GGA-PBE predicts that Sr5Al9 [R-3m, rhombohedral] has an a-axis length of 5.866 Å, a cell length c of 35.72 Å, a ρ of 3.187 g/cm3, a mean NN distance of 2.979 Å, a shortest Al–neighbor distance in the first coordination shell of 2.715 Å and a longest Al–neighbour distance in the first coordination sphere of 3.447 Å. As measured, Sr5Al9 (R-3m) has a = 5.881, c = 35.71 Å (diffraction). GGA-PBE predicts that V3NbC4 [Cmmm, orthorhombic] (on the lattice of Ta3NbC4) has a theoretical bandgap energy of 0.00 eV.